{"compound": "Hf2TiWSi4", "space_group": "#47", "system": "under 12 GPa", "method": "WC", "D(E) averaged from about 0.2 eV below to about 0.2 eV above EF [states/eV per atom]": 0.522}
{"compound": "Ta2MoCo9", "space_group": "#160", "method": "PBEsol", "atomic volume [A^3/atom]": 11.4}
{"compound": "Mn2PI", "space_group": "#187", "method": "PBE+D2", "remark": "not the ground state", "D(E) averaged from about 0.2 eV below to about 0.2 eV above EF [states/eV per atom]": 0.885, "mean magnitude of the group velocity on the Fermi surface [10⁵ m/s]": 2.958, "electron spin polarization in an energy window around EF [%]": -28.31, "highest spin magnetic moment among all atomic sites [Bohr magnetons]": 2.907}
{"compound": "ScIn2GaN4", "space_group": "#12", "method": "revTPSS", "remark": "doubtful", "hole effective mass (harmonic mean over directions) [mₑ]": 0.634}
{"compound": "Pd3Cu", "space_group": "#65", "system": "biaxial ε∥ = +1.6%, (001) plane", "method": "PBE", "D(E) averaged from about 0.2 eV below to about 0.2 eV above EF [states/eV per atom]": 1.168, "mean magnitude of the group velocity on the Fermi surface [10⁵ m/s]": 3.185, "mean in-plane stress σ∥ (positive = tensile) [GPa]": 4.113}
{"compound": "CoRuNiSi6", "space_group": "#156", "method": "MACE-MPA-0 (machine-learned potential)", "atomic volume [A^3/atom]": 13.8}
{"compound": "W3C", "space_group": "#62", "system": "biaxial ε∥ = -2.4%, (010) plane", "method": "r2SCAN", "atomic volume [A^3/atom]": 12.8}
{"compound": "cubic Mn3Ga", "space_group": "#225", "system": "NSP calculation", "method": "LDA", "remark": "doubtful: it includes the strain energy of another functional's geometry", "total energy relative to the ferromagnetically initialized calculation [meV per Mn atom]": -14.52}
{"compound": "AlSb", "system": "2D form, in-plane uniaxial ε = +1.5%, ⊥ shortest lattice translation", "method": "PBEsol", "wavenumber of the lowest-lying optical phonon at the Brillouin zone centre (negative if imaginary) [cm-1]": 52.29}
{"compound": "InS", "space_group": "#194", "method": "PBE+D3(BJ)", "bulk modulus K [GPa]": 30}
{"compound": "CoNiO2", "space_group": "P2/m", "method": "PBE", "net magnetic moment μ [μB/atom]": 0.00}
{"compound": "AgCu5Pb2", "space_group": "#38", "system": "lattice fixed to that of AgCu5Sn2", "method": "PBE", "D(E) averaged from about 0.2 eV below to about 0.2 eV above EF [states/eV per atom]": 0.281}
{"compound": "NaBaSnBiO6", "space_group": "#216", "method": "PBE", "remark": "doubtful", "D(E) averaged from about 0.2 eV below to about 0.2 eV above EF [states/eV per atom]": 0.171}
{"compound": "CrFeCoAg", "space_group": "F-43m", "method": "PBEsol", "formation enthalpy [eV/atom]": 0.57}
{"compound": "Cd3BiAs", "space_group": "#67", "method": "PET-MAD-S 1.6 (machine-learned potential)", "remark": "doubtful: it relaxed to a cell whose proportions differ from the given one's by over 8%", "formation enthalpy [eV/atom]": 0.05}
{"compound": "TiSnS4", "system": "2D form, isotropic in-plane strain of +2%", "method": "HSE06", "calculated Eg^dir [eV]": 1.556}
{"compound": "LiHgPO4", "space_group": "#62", "method": "PBE", "hole effective mass (harmonic mean over directions) [mₑ]": 1.810}
{"compound": "Fe3Co2Pd2", "space_group": "#160", "system": "-3.6% uniaxial deformation along [0001]", "method": "LDA", "highest spin magnetic moment among all atomic sites [Bohr magnetons]": 2.504, "uniaxial normal stress (compression negative) [GPa]": -10.76}
{"compound": "MoAs", "space_group": "#109", "system": "lattice fixed to that of NbAs", "method": "MACE-MPA-0 (machine-learned potential)", "bulk modulus K [GPa]": 80}
{"compound": "Ni2Al5", "space_group": "I4/mmm", "system": "-1.2% uniaxial strain along [110]", "method": "PBE", "atomic volume [A^3/atom]": 14.0}
{"compound": "AlCu", "space_group": "#187", "system": "biaxial ε∥ = +2.4%, (0001) plane", "measured": "unstrained AlCu (C2/m): volume 14.03 Å³/atom (diffraction)", "method": "SevenNet-l3i5 (machine-learned potential)", "atomic volume [A^3/atom]": 13.8}
{"compound": "Mn3IrAl3Sn", "space_group": "P-6m2", "system": "-1.6% biaxial strain in the (0001) plane", "method": "PBE", "(0001) out-of-plane strain [%]": 1.011}
{"compound": "HfZrN2", "space_group": "#123", "system": "+3% (100) biaxial strain, out-of-plane dimension fixed", "method": "vdW-DF-C09", "D(E) averaged from about 0.2 eV below to about 0.2 eV above EF [states/eV per atom]": 0.314, "mean magnitude of the group velocity on the Fermi surface [10⁵ m/s]": 10.02}
{"compound": "MnO2", "space_group": "#102", "system": "+0.5% uniaxial deformation along [110]", "method": "r2SCAN", "electron effective mass [mₑ]": 1.31}
{"compound": "InGaPAs", "space_group": "#25", "method": "r2SCAN+rVV10", "calculated band-gap energy [eV]": 0.47}
{"compound": "TiCoNiAl", "space_group": "#47", "method": "revPBE", "wavenumber of the lowest-lying optical phonon at the Brillouin zone centre (negative if imaginary) [cm-1]": 91.87}
{"compound": "LuTe", "space_group": "#194", "method": "PET-OMat-S (machine-learned potential)", "formation enthalpy [eV/atom]": -1.15}
{"compound": "GeSi3", "space_group": "#115", "system": "biaxial ε∥ = +2.4%, (100) plane", "method": "GFN1-xTB (tight binding)", "wavenumber of the lowest-lying optical phonon at the Brillouin zone centre (negative if imaginary) [cm-1]": 106.8}
{"compound": "LaLuS3", "space_group": "P3m1", "method": "PET-OMat-S (machine-learned potential)", "remark": "without LO-TO splitting", "highest optical phonon frequency at Γ [cm-1]": 279}
{"compound": "BeMg3Hg3S7", "space_group": "#160", "system": "biaxial ε∥ = +0.5%, (0001) plane", "method": "PET-OMAD-S (machine-learned potential)", "atomic volume [A^3/atom]": 22.6}
{"compound": "TaSiC2", "space_group": "#160", "method": "PBE+SOC", "D(E) averaged from about 0.2 eV below to about 0.2 eV above EF [states/eV per atom]": 0.379, "mean magnitude of the group velocity on the Fermi surface [10⁵ m/s]": 3.713}
{"compound": "cementite (Fe3C)", "space_group": "Pnma", "system": "-2% uniaxial strain along [001]", "measured": "unstrained Fe3C (cementite, Pnma): saturation moment per atom 1.2 μB (291 K, average per Fe atom at 18 C)", "method": "PBE", "net magnetic moment μ [μB/atom]": 1.39}